First-principles data

According to MS0, MgZrFe4 [F-43m] has a density of electronic states g(E) within roughly 0.2 eV on either side of the Fermi level of 0.794 states/eV per atom, a spin polarization around the Fermi energy of -37.29 % and a largest on-site spin moment of 1.926 μ_B.
At the revTPSS level, PdSnSe3 [C2/m] (remark: doubtful: it includes the strain energy of another functional's geometry) shows a heat of formation of -0.30 eV/atom.
According to r2SCAN+SOC, BaPtSn3 [I4mm] has a density of electronic states g(E) within roughly 0.4 eV on either side of the Fermi level of 0.321 states/eV per atom.
According to DFT (PBEsol), SnGe2C [R3m] has an elastic constant C33 of 203.6 GPa, an elastic constant C44 of 47.18 GPa, a ν_VRH of 0.238, a HV (empirical estimate) of 8.494 GPa, a polycrystalline longitudinal elastic wave velocity vl of 5.245 km/s and a transverse sound velocity vt of the polycrystalline aggregate of 3.074 km/s.
At the HSE06 hybrid DFT level, Cu4Si [I4/m] (uniaxial [001] strain of +0.75%) shows a mean atomic volume of 12.0 Å³ per atom.
According to DFT (PBEsol), ZnGeTeO6 [P312] has a conduction-band effective mass of 0.25 m_0.
According to HSE06 hybrid DFT, Ca6HfO8 [Fm-3m] has a calculated minimum direct band gap of 5.876 eV.
At the MS-PBEl level, RhPt [P4/mmm] shows a density of electronic states g(E) within roughly 0.2 eV on either side of the Fermi level of 1.623 states/eV per atom and a mean Fermi velocity ⟨vF⟩ of 4.086 10⁵ m/s.
According to PET-MAD-S 1.6 (machine-learned potential), Ra2ZnSeO6 [Fm-3m] (remark: without LO-TO splitting) has a maximum zone-center phonon frequency (no LO-TO splitting) of 573 cm^-1.
At the r2SCAN meta-GGA level, CdPdAu6 [I4/mmm] (remark: without LO-TO splitting) shows a maximum zone-center phonon frequency (no LO-TO splitting) of 155 cm^-1.
At the DFT (PBEsol) level, CaGeTe2 [P4/mmm] shows a conduction-band effective mass of 0.09 m_0.
According to DFT-LDA, manganese aluminum [Cmcm] has a magnetization M of 1.19 μB per atom.
Experiment gives AuCaSb (P63/mmc) a volume of 23.85 Å³/atom (diffraction). According to PET-MAD-S 1.6 (machine-learned potential), AuCaSb [F-43m] has a mean atomic volume of 25.8 Å³ per atom.
According to HSE06 hybrid DFT, LaNi4Ge [Cmmm] (remark: without LO-TO splitting) has a maximum zone-center phonon frequency (no LO-TO splitting) of 285 cm^-1.
According to DFT (PBEsol), Nb6Cu3Ag [Amm2] (remark: doubtful: it relaxed to a cell whose proportions differ from the given one's by over 8%) has a density of electronic states g(E) within roughly 0.4 eV on either side of the Fermi level of 0.607 states/eV per atom, a Hill shear modulus of 63.85 GPa, an E_Hill of 170.6 GPa, a maximum zone-centre vibrational frequency of the computational cell of 251.7 cm^-1, a ΔE_mix vs. I4/mmm Nb3Cu2 and I4/mmm Nb3Ag2 of 15.76 meV per atom and a ν_VRH of 0.336.
At the r2SCAN meta-GGA level, ScBa2TaO6 [Amm2] (remark: doubtful: two programs disagree under PBEsol) shows a conduction-band effective mass of 0.68 m_0.